- Ba2SnTiO6 (space group P4mm): r²SCAN (remark: doubtful: it includes the strain energy of another functional's geometry) formation energy from the elements -2.95 eV/atom
- hcp Pt (space group P63/mmc): GGA-PBEsol DOS within ~0.2 eV of E_F 1.888 states/eV per atom, average v_F 3.752 10⁵ m/s, C11 326.2 GPa, C12 356.3 GPa, C13 194.6 GPa, C33 382.5 GPa
- AlB7P8 (space group Imm2): PBE+D3(BJ) (remark: doubtful: the gap is so narrow that the bands may be inverted) electron band mass 0.29 mₑ
- CdZn2Se3 (space group P3m1), +0.5% uniaxial strain parallel to [11-20]: r²SCAN mean lateral strain ε_lat -0.154 %
- GaAlB2N4 (space group Cm), (100) in-plane biaxial strain of -3%, no out-of-plane cell relaxation: MACE-MPA-0 (machine-learned potential) E_strained − E_unstrained 27.70 meV atom⁻¹, average in-plane stress (tensile positive) -18.73 GPa
- Ta5Fe2Co3C5 (space group Pmmn): GGA-PBE formation energy from the elements -0.15 eV/atom
- SnSi5C2Ge4 (space group Cm), +2.4% uniaxial deformation along [100], cell otherwise fixed: GGA-PBEsol computed energy band gap 0.00 eV
- Sc3GaAl2N6 (space group Amm2), -1.2% biaxial strain in the (100) plane: GGA-PBEsol electron band mass 0.61 mₑ
- neodymium iridate (space group Fd-3m), +4.5% biaxial strain parallel to (001): GGA-PBE largest single-site spin moment (m_max) 2.844 μ_B, E_strained − E_unstrained 41.09 meV atom⁻¹, average in-plane stress (tensile positive) 11.33 GPa [measured: unstrained Nd2Ir2O7 (pyrochlore, Fd-3m): ordered moment 2.4 μB (powder, for Nd, neutron scattering)]
- BaYO3 (space group Imma): AM05 cell volume per atom 16.7 Å³/atom
- RuW2NbO8 (space group Cmmm), under 6 GPa: GGA-PBE (remark: doubtful) DOS within ~0.4 eV of E_F 0.327 states/eV per atom
- Sn5SiGe6 (space group P31m), shear strain of +3% between the [1-100] and [11-20] directions: GGA-PBEsol E_strained − E_unstrained 2.716 meV atom⁻¹, shear component of the stress tensor 1.012 GPa
- γ-titanium aluminide (space group P4/mmm), (100) in-plane biaxial strain of +2.4%, no out-of-plane cell relaxation: MACE-MPA-0 (machine-learned potential) E_strained − E_unstrained 16.34 meV atom⁻¹, average in-plane stress (tensile positive) 6.370 GPa
- ZrSnSe4 (space group P-3m1), +1% biaxial strain parallel to (0001): PBE0 computed energy band gap 1.62 eV
- W4SSe7 (space group P3m1), -3% uniaxial strain parallel to [11-20]: HSE06@PBE computed energy band gap 1.17 eV
- bismuth telluroiodide, two-dimensional crystal, biaxial in-plane strain ε = -0.75%: GGA-PBE (remark: doubtful) ionization potential 5.61 eV